Simulation summary

compound  space group  case  functional  remark  result  expt.
Rh4Sb3Te5  R3  -  r²SCAN+rVV10  -  net magnetization 0.00 μB per atom  -
intermetallic Fe₇Rh₂Al  P4/mmm, tetragonal  -  r2SCAN  -  maximum local moment m_max 3.16 Bohr magnetons; saturation magnetization 1.91 T; magnitude of the spin polarisation of the Fermi-level density of states 51 %; energy change from FM to the most stable non-FM ordering 15 meV per magnetic atom  -
YbHf6O10N2  P1  neutral N vacancy  r2SCAN  unsure  net magnetic moment of the vacancy supercell relative to the pristine supercell 0.00 Bohr magnetons  -
Mg₂₇Te₁₆Se₇S₄  R3m, rhombohedral  -  r²SCAN+rVV10  -  D_calc 3.52 g/cm3; energy above the lowest-energy combination of other phases 36 meV/atom; cohesive energy 3.44 eV/atom  -
ordered Mg₀.₅Zn₀.₅AlAsTe  P-42₁m, tetragonal  -  r2SCAN  -  G 28 GPa; modulus of elasticity 71 GPa  -
altaite (PbTe)  -  -  r2SCAN  -  V/N 34.9 Å³ per atom  volume 33.90 Å³/atom (diffraction)
RbKNa₂Bi₂Si₂O₇(CO₃)₂  P1, triclinic  -  r²SCAN+rVV10  -  electron effective mass for density of states calculations 2.39 m₀; hole density-of-states effective mass 9.86 m₀; minimum energy separation to the next conduction band for states near the CBM 0.23 eV; lightest principal electron mass 0.98 m₀; m*e along the heaviest axis 4.87 m₀; splitting between the spin-up and spin-down conduction band minima 0.00 eV  -
thallium tungsten oxide Tl₃W₂O₈  R-3m, rhombohedral  -  HSE06  -  calculated Eg 0.96 eV  -
nickel iridium nitride Ni₃IrN  Pm-3m, cubic  (310) surface plane  r2SCAN  -  surface energy per unit area 2.03 J/m²  -
platinum bismuth antimonide Pt₂BiSb  Pmmn, orthorhombic  -  r²SCAN+rVV10  -  G 34 GPa; modulus of elasticity 95 GPa  -
magnesium selenide MgSe₂  Pnnm, orthorhombic  -  HSE06  -  calculated Eg 2.02 eV  -
intermetallic YNbRu₂ (110)  Fm-3m, cubic  -  r2SCAN  -  surface energy per unit area 1.84 J/m²  -